With MS0, we obtain for the (1 0 0) ZrCoCu₂ surface [I4/mmm] (5.4 Å film) (remark: doubtful) a work function φ of 4.1 eV. Calculations on the (110) surface of Ti3TaIn2 [P4/mmm] (4.6 Å film) with r²SCAN yield a work function φ of 4.2 eV. With r²SCAN+SOC, we obtain for the point defect P_Si (site 2 of 3) in a sheet of Ge₂Si₃C₅ (1 in 12) (remark: doubtful) a work function φ of 4.5 eV. Calculations on the (1 1 0) NbNiCuAl surface [F4̄3m] (4.2 Å film) with r²SCAN yield a work function φ of 4.5 eV. With DFT-LDA, we obtain for the (100) surface of NbRhNi [Amm2] (5.8 Å film) a work function φ of 4.7 eV. With HSE, we obtain for the (1 0 0) Ti₆C₂N surface [P4₂/mnm] (9.9 Å film) a work function φ of 2.9 eV. Calculations on the (010) surface of SnSi8C [Cm] (7.4 Å film) with rVV10 yield a work function φ of 4.9 eV. Calculations on the (1 1 0) In₃Se₄ surface [C2/m] (3.8 Å film) with HSE03 (remark: doubtful: a missing or small moment may come from starting with too little spin, or none) yield a work function φ of 5.0 eV. With HISS, we obtain for the (010) surface of W3MoN4 [Pmn21] (11.4 Å film) a work function φ of 4.4 eV. Calculations on the (101) surface of Mg4GaSn [P4/mmm] (3.8 Å film) with r²SCAN yield a work function φ of 3.7 eV. With r²SCAN, we obtain for the (112̄0) Co₃NiCu₂ surface [P6̄m2] (4.9 Å film) a work function φ of 4.5 eV. Calculations on the (0 1 0) orthorhombic IrSi surface (4.9 Å film) with vdW-DF3-opt1 yield a work function φ of 5.2 eV. In the lab, IrSi (Pnma) shows a work function of 5.08 eV (photoemission in UHV). With HSE, we obtain for the (1 0 0) URu₂Si₂ surface [I4/mmm] (8.2 Å film) (remark: not the ground state; doubtful) a work function φ of 4.5 eV. Calculations on the (112̄0) YCuP surface [P6̄m2] (11.7 Å film) with HSE yield a work function φ of 3.8 eV. With GGA-PBEsol, we obtain for a film with its surfaces parallel to the (100) planes of LaTi₂Ga₄ (about 14 Å thick (on the ordered crystal's own axes), with Zn for the outermost Ga) a work function φ of 4.4 eV. Calculations on the (1 0 0) LuCo₂Ge₂ surface [I4/mmm] (7.7 Å film) with r²SCAN yield a work function φ of 4.3 eV.